First-principles data

1. Bi3SbS4Te2 in Cm, #8: rVV10 volumetric mass density 6.452 g/cc, nearest-neighbor distance averaged over all atoms 2.908 Å, unit-cell parameter a 19.31 Å, b lattice parameter 4.188 Å, cell parameter along the c axis 7.261 Å, lattice parameter β (conventional cell) 97.21 degrees
2. CaLa2Ru in P4/mmm, #123: r2SCAN volumetric mass density 5.354 g/cc, nearest-neighbor distance averaged over all atoms 3.174 Å, unit-cell parameter a 3.561 Å, cell parameter along the c axis 10.25 Å, average distance from the La site to its 9 nearest neighbors 3.317 Å
3. AlB2 in P6/mmm, #191: r2SCAN volumetric mass density 3.183 g/cc, nearest-neighbor distance averaged over all atoms 1.945 Å, unit-cell parameter a 2.995 Å, cell parameter along the c axis 3.263 Å, average nearest-neighbor distance around Al (CN = 12) 2.377 Å; vs experiment: density 3.19 g/cm³ (hexagonal, X-ray), a = 3.006 Å (hexagonal)
4. Hf4CN3 in Pmmm, #47: r2SCAN volumetric mass density 13.49 g/cc, nearest-neighbor distance averaged over all atoms 2.261 Å, unit-cell parameter a 3.225 Å, b lattice parameter 4.542 Å, cell parameter along the c axis 6.455 Å, average distance from the Hf site to its 6 nearest neighbors 2.278 Å
5. NbSiC2 in P63mc: r2SCAN volumetric mass density 4.893 g/cc, nearest-neighbor distance averaged over all atoms 1.960 Å, unit-cell parameter a 3.200 Å, cell parameter along the c axis 11.10 Å, average distance from the Nb site to its 4 nearest neighbors 2.082 Å
6. VCrO2 in R-3m, #166: PBEsol (remark: not the ground state) volumetric mass density 5.551 g/cc, nearest-neighbor distance averaged over all atoms 1.918 Å, unit-cell parameter a 2.749 Å, cell parameter along the c axis 18.50 Å, average distance from the Cr site to its 2 nearest neighbors 1.896 Å
7. ordered ScTe0.5Se1.5 in P1, #1: r2SCAN volumetric mass density 4.794 g/cc, nearest-neighbor distance averaged over all atoms 2.632 Å, unit-cell parameter a 6.740 Å, b lattice parameter 6.799 Å, cell parameter along the c axis 7.598 Å, mean nearest-neighbour distance of Se 2.570 Å
8. GeO2 in Pbca: r2SCAN volumetric mass density 5.995 g/cc, nearest-neighbor distance averaged over all atoms 1.869 Å, unit-cell parameter a 4.982 Å, b lattice parameter 8.787 Å, cell parameter along the c axis 5.296 Å, average distance from the Ge site to its 6 nearest neighbors 1.888 Å; vs experiment: GeO2 (tetragonal, P42/mnm): density 6.239 g/cm³ (298 K)
9. LiRuIn2 in Fm-3m, #225: r2SCAN volumetric mass density 8.304 g/cc, nearest-neighbor distance averaged over all atoms 2.799 Å, unit-cell parameter a 6.464 Å, average distance from the Ru site to its 8 nearest neighbors 2.799 Å; vs experiment: a = 6.439 Å (diffraction)
10. MnNi in P-6m2: r2SCAN (remark: not the ground state; doubtful) volumetric mass density 9.103 g/cc, nearest-neighbor distance averaged over all atoms 2.438 Å, unit-cell parameter a 2.438 Å, cell parameter along the c axis 4.027 Å, average distance from the Ni site to its 12 nearest neighbors 2.447 Å
11. HfZrSe2Te2 in P-3m1: r2SCAN+D3(BJ) volumetric mass density 6.758 g/cc, nearest-neighbor distance averaged over all atoms 2.785 Å, unit-cell parameter a 3.864 Å, cell parameter along the c axis 12.98 Å, average distance from the Zr site to its 6 nearest neighbors 2.708 Å
12. AgNi3AuSn in R3m, #160: r2SCAN volumetric mass density 11.12 g/cc, nearest-neighbor distance averaged over all atoms 2.564 Å, unit-cell parameter a 4.863 Å, cell parameter along the c axis 13.12 Å, average nearest-neighbor distance around Ni (CN = 6) 2.487 Å, average nearest-neighbor distance around Au (CN = 6) 2.599 Å
13. BeTe in P42/mnm: r2SCAN volumetric mass density 4.774 g/cc, nearest-neighbor distance averaged over all atoms 2.428 Å, unit-cell parameter a 6.883 Å, cell parameter along the c axis 4.012 Å, average distance from the Te site to its 4 nearest neighbors 2.453 Å; vs experiment: BeTe (zincblende, F-43m): density 5.09 g/cm³ (calculated (X-ray) density)
14. Co2PdNi2 in C2/m, #12: PBEsol volumetric mass density 10.01 g/cc, nearest-neighbor distance averaged over all atoms 2.445 Å, unit-cell parameter a 7.916 Å, b lattice parameter 3.565 Å, cell parameter along the c axis 5.613 Å, lattice parameter β (conventional cell) 134.3 degrees
15. SnS2 in Pbca, #61: r2SCAN volumetric mass density 4.617 g/cc, nearest-neighbor distance averaged over all atoms 2.511 Å, unit-cell parameter a 6.477 Å, b lattice parameter 6.855 Å, cell parameter along the c axis 11.85 Å, average distance from the Sn site to its 7 nearest neighbors 2.766 Å; vs experiment: SnS2 (berndtite, P-3m1): density 4.5 g/cm³ (synthetic)
16. MgIn2Se4 in I-42m, #121: r2SCAN volumetric mass density 4.711 g/cc, nearest-neighbor distance averaged over all atoms 2.589 Å, unit-cell parameter a 5.816 Å, cell parameter along the c axis 11.88 Å, average distance from the In site to its 4 nearest neighbors 2.608 Å